{"compound": "Co10AlB3 (cobalt aluminum boride)", "space_group": "Fm-3m", "method": "DFT-r2SCAN", "shear modulus [GPa]": 82, "E-modulus [GPa]": 220}
{"compound": "Li3CaCuTe3 (lithium calcium copper telluride)", "space_group": "R3m", "method": "r2SCAN+rVV10", "enthalpy of formation [eV per atom]": -1.12}
{"compound": "Si2O3I2", "space_group": "P321", "method": "diffusion Monte Carlo on cohesion (with LDA's fixed nodes)", "diffusion Monte Carlo cohesive energy [eV per atom]": 5.04}
{"compound": "Mn3GeC", "space_group": "Cmcm", "method": "DFT-r2SCAN", "enthalpy of formation [eV per atom]": -0.15}
{"compound": "inverse spinel nickel aluminate", "space_group": "P4_122", "method": "DFT-r2SCAN", "shear modulus [GPa]": 118, "E-modulus [GPa]": 303}
{"compound": "Zr2Zn2Sn", "space_group": "Pmmm", "method": "DFT-r2SCAN", "net spin moment [μB/atom]": 0.00}
{"compound": "intermetallic VPdAu", "space_group": "Pmmn", "method": "DFT-r2SCAN", "density [g/cm^3]": 12.66, "E_coh [eV per atom]": 4.30, "D(EF) [per eV per atom]": 0.366}
{"compound": "Pb5Ta4O15", "space_group": "P-3m1", "method": "r2SCANh", "net spin moment [μB/atom]": 0.00}
{"compound": "NiAl2GeO6", "space_group": "R3", "system": "(2-1-16) face", "method": "DFT-r2SCAN", "E_surf [J/m2]": 1.85}
{"compound": "Mg2MnWN4", "space_group": "Pmn21", "method": "DFT-r2SCAN", "enthalpy of formation [eV per atom]": -0.92}
{"compound": "Bi2FeO5", "space_group": "P4212", "method": "r2SCAN+U", "net spin moment [μB/atom]": 0.38}
{"compound": "LiPtSb (lithium platinum antimonide)", "space_group": "P6_3/mmc", "method": "DFT (LDA)", "enthalpy of formation [eV per atom]": -0.62}
{"compound": "Ni2Ir2S5 (nickel iridium sulfide)", "space_group": "Cm", "method": "r2SCAN+rVV10", "density [g/cm^3]": 7.59, "decomposition energy (negative if stable) [meV atom⁻¹]": 9, "E_coh [eV per atom]": 4.99, "D(EF) [per eV per atom]": 0.36}
{"compound": "SrAg2As2O7", "space_group": "C2", "method": "DFT-r2SCAN", "volume [Å3/atom]": 14.8}
{"compound": "MnGeO4", "space_group": "Pmmm", "method": "DFT-HSE06", "computed lowest direct bandgap [eV]": 2.30}
{"compound": "Mg2FeOsO6 (magnesium iron osmium oxide)", "space_group": "R3", "method": "r2SCAN+U", "net spin moment [μB/atom]": 0.20}
{"compound": "Ti2NiB3 (titanium nickel boride)", "space_group": "Pmmm", "system": "(001) face, NSP calculation", "method": "DFT-r2SCAN", "E_surf [J/m2]": 2.70}
{"compound": "Cu3MnGa2Rh2O9", "space_group": "P-6m2", "method": "r2SCAN+U", "volume [Å3/atom]": 11.2}
{"compound": "manganese molybdate", "space_group": "Pnma", "method": "DFT-r2SCAN", "volume [Å3/atom]": 14.0, "measured": "MnMoO4 (C2/m): volume 14.23 Å³/atom (diffraction)"}
{"compound": "Bi4O7", "space_group": "P-1", "method": "DFT-r2SCAN", "density [g/cm^3]": 9.15, "decomposition energy (negative if stable) [meV atom⁻¹]": -13, "E_coh [eV per atom]": 3.83}
{"compound": "intermetallic CoAl2", "space_group": "Fddd", "method": "DFT-r2SCAN", "density [g/cm^3]": 4.62, "decomposition energy (negative if stable) [meV atom⁻¹]": 95, "E_coh [eV per atom]": 4.31, "D(EF) [per eV per atom]": 0.50}
{"compound": "ZnGaSnSb3 (zinc gallium tin antimonide)", "space_group": "I4mm", "method": "r2SCAN+rVV10", "density [g/cm^3]": 6.92, "decomposition energy (negative if stable) [meV atom⁻¹]": 221, "E_coh [eV per atom]": 2.66, "D(EF) [per eV per atom]": 0.54}
{"compound": "Y2Sc3Ni3", "space_group": "Pccn", "method": "DFT-r2SCAN", "remark": "the magnetic order is undecided", "site magnetic moment (max.) [μB]": 0.08, "saturation magnetic polarisation Js [T]": 0.04, "modulus of the electron spin polarization P(EF) [%]": 2, "energy advantage of parallel spin alignment over the best alternative arrangement [meV per magnetic atom]": 2}
{"compound": "YNi2C2 (yttrium nickel carbide)", "space_group": "P4/nmm", "method": "DFT-r2SCAN", "enthalpy of formation [eV per atom]": -0.14}
{"compound": "Ni2TiO4", "space_group": "Fd-3m", "method": "r2SCAN+U", "site magnetic moment (max.) [μB]": 1.69, "saturation magnetic polarisation Js [T]": 0.64, "energy advantage of parallel spin alignment over the best alternative arrangement [meV per magnetic atom]": 0.7}
{"compound": "Na2Zn2O3 (sodium zinc oxide)", "space_group": "P4_12_12", "method": "DFT-HSE06", "computed Eg [eV]": 2.96}
{"compound": "Sr3NiO4 (strontium nickel oxide)", "space_group": "Pmmm", "method": "r2SCAN+U", "computed Eg [eV]": 1.20}
{"compound": "Cd2Cr4TeS7", "space_group": "R3m", "method": "DFT-HSE06", "computed lowest direct bandgap [eV]": 1.79}
{"compound": "ThCuAsSe", "space_group": "P2_1/c", "method": "HSEsol", "computed Eg [eV]": 0.86}
{"compound": "SnGeC", "space_group": "P-3m1", "method": "DFT-r2SCAN", "density [g/cm^3]": 6.24, "decomposition energy (negative if stable) [meV atom⁻¹]": 454, "E_coh [eV per atom]": 4.46, "D(EF) [per eV per atom]": 0.18}
{"compound": "Cs2InSbCl6", "space_group": "Fm-3m", "method": "HSEsol", "net spin moment [μB/atom]": 0.00}
{"compound": "BaPdSc2O6 (barium palladium scandium oxide)", "space_group": "P6_3/mcm", "method": "r2SCAN+rVV10", "volume [Å3/atom]": 15.8}